First-principles data

At the PBEsol level, ordered Zr0.75Ti0.25PtSi in Pm, No. 6 shows a cell volume per atom of 15.7 A^3/atom.
At the LDA level, SnGe2Se3 in Cm shows a cell volume per atom of 23.1 A^3/atom.
According to BLYP, Sr2TiSnO6 in Pmm2, No. 25 has a cell volume per atom of 13.6 A^3/atom.
At the PBE+D3(BJ) level, GeF4 in I4/mmm, No. 139 (pressurized to 2 GPa) shows a cell volume per atom of 11.7 A^3/atom. Measurements on GeF4 (I-43m) at ambient pressure find a volume of 16.50 Å³/atom (diffraction).
According to PET-MAD-S 1.6 (machine-learned potential), ordered Mg0.5Hg0.5S in R3m, No. 160 ((0001) biaxial strain, ε = -1.5%) has a cell volume per atom of 24.0 A^3/atom.
At the PBEsol level, 2H-BaCoO3 shows a cell volume per atom of 12.9 A^3/atom. When BaCoO3 (P-6m2) is measured, the volume is 13.11 Å³/atom (diffraction).
At the GFN1-xTB (tight binding) level, Si2C3 in I-4m2 (+1.2% uniaxial strain along [001]) shows a cell volume per atom of 10.1 A^3/atom.
At the PET-MAD-S 1.6 (machine-learned potential) level, TaWCrC in P-3m1, No. 164 shows a cell volume per atom of 13.1 A^3/atom.
According to PBEsol, fcc Cd has a cell volume per atom of 20.9 A^3/atom. Experiment gives Cd (P63/mmc) a volume of 21.59 Å³/atom (diffraction).
According to rSCAN, CuPt-ordered GaP0.5As0.5 has a cell volume per atom of 21.7 A^3/atom.
According to PBEsol+U, tetragonal BaTiO3 in P4mm has a cell volume per atom of 12.7 A^3/atom. In the lab, it shows a volume of 12.85 Å³/atom (diffraction).
According to PBE, NaCuSc2Te4 in P4/mmm, No. 123 has a cell volume per atom of 25.9 A^3/atom.
At the PET-OMat-S (machine-learned potential) level, VCo3N in Pm-3m, No. 221 shows a cell volume per atom of 10.6 A^3/atom.
At the MACE-MPA-0 (machine-learned potential) level, ordered Sc0.75Ga0.25N in Pmmm, No. 47 shows a cell volume per atom of 11.1 A^3/atom.
According to MACE-MPA-0 (machine-learned potential), ordered Ba0.5Sr0.5RuO3 in Imm2, No. 44 ((001) biaxial strain, ε = -2.4%) has a cell volume per atom of 12.7 A^3/atom.
At the AM05 level, In2GaSb3 in Imm2 (+2.4% uniaxial strain along [100]) shows a cell volume per atom of 33.2 A^3/atom.
According to PET-OMat-S (machine-learned potential), MnZnPI in Cm, No. 8 (remark: doubtful) has a cell volume per atom of 27.0 A^3/atom.
According to MACE-MPA-0 (machine-learned potential), Li2TaSbO6 in R3 has a cell volume per atom of 10.8 A^3/atom.
At the LDA level, PbWSe4 in P2/m, No. 10 shows a cell volume per atom of 23.7 A^3/atom.
According to r2SCAN, TaV2CN2 in Amm2, No. 38 has a cell volume per atom of 9.6 A^3/atom.
According to PBE, Ge2BiSbTe5 in Cm, No. 8 ((010) biaxial strain, ε = +3%) has a cell volume per atom of 35.0 A^3/atom.
According to PBE+D4, Cd2SSe in P3m1 (at 1 GPa) has a cell volume per atom of 26.5 A^3/atom.
At the rev-vdW-DF2 level, marcasite-type RuSb2 shows a cell volume per atom of 22.4 A^3/atom. Experiment gives RuSb2 (Pnnm) a volume of 21.05 Å³/atom (diffraction).
At the SevenNet-l3i5 (machine-learned potential) level, Ti4NbN5 in C2/m, No. 12 ((010) biaxial strain, ε = +2%) shows a cell volume per atom of 10.1 A^3/atom.